Calculated properties

DFT (r2SCAN) predicts that Cu₂SnAs₂ [I-42d, tetragonal] (on the lattice of Cu2GeAs2) has a mean distance to the nearest neighbour of 2.358 Å and a mean distance from the Sn site to its 4 nearest neighbours of 2.553 Å. Experimentally, unstrained Pt3Sn (Pm-3m) has a volume of 16.00 Å³/atom (diffraction). DFT (r2SCAN) gives L12 Pt₃Sn [Pm-3m, cubic] (-2% uniaxial strain along [111]) a volume of 16 Å³/atom. DFT (r2SCAN) gives InAlGe₂O₇ [C2/m, monoclinic] a median energy of the optical transitions of 10.86 eV. DFT-PBEsol predicts that VNi7 [P-6m2] (remark: without LO-TO splitting) has a highest zone-center phonon frequency of 307 cm-1. hybrid DFT (HSE06) gives Cs2ReF6 [P-3m1] (+1.5% biaxial strain in the (0001) plane) a theoretical band gap of 4.2 eV. DFT-PBEsol predicts that GaAl₂Bi₃ [P3m1, trigonal] (on the lattice of GaAl2Sb3) has a bulk modulus of 64 GPa. r2SCAN-L predicts that La₂Pd₄Pt₂Al [C2/m, monoclinic] (+1.2% uniaxial strain along [001]) has a theoretical band gap of 0.0 eV. SCAN+rVV10 predicts that GdPdBi [P4₂/mmc, tetragonal] (remark: doubtful: it includes the strain energy of another functional's geometry) has an energy relative to the F-43m order of 420.2 meV/atom.